Computed values

Formula  Symmetry  System  lab value  Method  Remark  Calculated bandgap energy [eV]
Ni-Fe compound NiFe  -  slab cut parallel to the (110) plane, thickness of about 10 Å, with substitution of the outermost Fe by Al  -  WC  -  0.00
KNaPdH4  I-4m2  -  -  GW (G₀W₀@PBE)  -  4.04
orthorhombic GeSe  -  two-dimensional crystal, 4 ML  GeSe (Pnma): band gap = 1.26 eV (nanostructure, 4 layers, diffuse reflectance)  PBEsol  -  0.79
SiGe2N4  P21/m  -  -  HSE06@PBE  -  4.44
cubic AsIn  F-43m  -  band gap = 0.36 eV (sphalerite, at Γ)  AM05  -  0.00
GeO4Sn  Pmn21  -  -  HSE06@PBE  -  2.37
GeSi3Zr2(100) surface  C2  9.0 Å thick layer  -  PBE  -  0.00
wurtzite AlN  -  -  band gap = 6.0 eV (wurtzite, 300 K)  HSE06  -  5.49
GeSi3  P-4m2  -  -  PBEsol  -  0.24
CaMoO4  -  (001) film, about 8 Å thick, with S for the outermost O  -  HSE06@PBE  -  2.90
S2Si  Pa-3  -  -  PBEsol  doubtful: the cells may differ in a second way, such as a distortion that only some of them made, so their differences needn't come from the stated change  0.00
gallium aluminum arsenide Ga2AlAs3  -  slab cut parallel to the (11-20) plane, roughly 8 Å in thickness, a {110} face of the cubic parent, outermost arsenic substituted with nitrogen  -  PBEsol  -  0.00